Calculated properties

Formula; Symmetry; System; Method; Result; experiment
La₃Si₂; P4/mbm, #127; -; r2SCAN+D4; enthalpy of formation -0.71 eV per atom; -
CoBaF₄; Cmc2₁, #36; -; DFT-HSE06; calculated VBM–CBM gap 5.16 eV; -
TlInP2Se6; P-1; on the r2SCAN+rVV10 structure; DD-r2SCANH with spin-orbit coupling; calculated VBM–CBM gap 2.41 eV; -
cubic Laves phase Ru₂La; -; -; optB86b-vdW; cell length a 7.657 angstrom; a = 7.71 Å (diffraction)